Computed values

Experimentally, bulk HfSe2 (1T, P-3m1) has a smallest direct gap of 2.02 eV (reflectivity). According to GLLB-SC, a sheet of 1T-HfSe2 (P-3m1) (5 layers) has a computed smallest direct gap of 2.088 eV.
At the revTPSS level, BaSrF2Cl2(110) surface (Imma, orthorhombic) (4.3 Å film) shows a computed smallest direct gap of 5.990 eV.
At the HSE06@PBE level, the (110) surface of SnSSe (Imma) (8.0 Å film) shows a computed smallest direct gap of 1.504 eV.
In the lab, bulk LuN (Fm-3m) shows a smallest direct gap of 1.6 eV (optical interband edge). At the DFT (PBEsol) level, B1 lutetium nitride(001) surface (9.4 Å film) (remark: doubtful: the gap is so narrow that the bands may be crossed or inverted) shows a computed smallest direct gap of 0.138 eV.
According to HSE06@PBE, AlBN2(010) surface (Cm, monoclinic) (6.7 Å film) has a computed smallest direct gap of 3.320 eV.
According to DFT (PBEsol), the (110) surface of pyrite-type NiS2 (Pa-3) (3.9 Å film) has a computed smallest direct gap of 0.177 eV.
As measured, Cd0.5Zn0.5S0.5Se0.5 (wurtzite, P63mc) has a band gap of 2.43 eV (film, 300 K, optical transmission). At the PBE0@PBE level, the (11-20) surface of CdZnSSe (P3m1) (8.1 Å film) shows a computed smallest direct gap of 3.668 eV.
Measurements on SrO (Fm-3m) find a smallest direct gap of 5.79 eV (NaCl type, single crystal, 2 K, direct gap at X point). At the DFT (PBEsol) level, rock salt strontium oxide (Fm-3m, cubic) shows a computed smallest direct gap of 3.273 eV.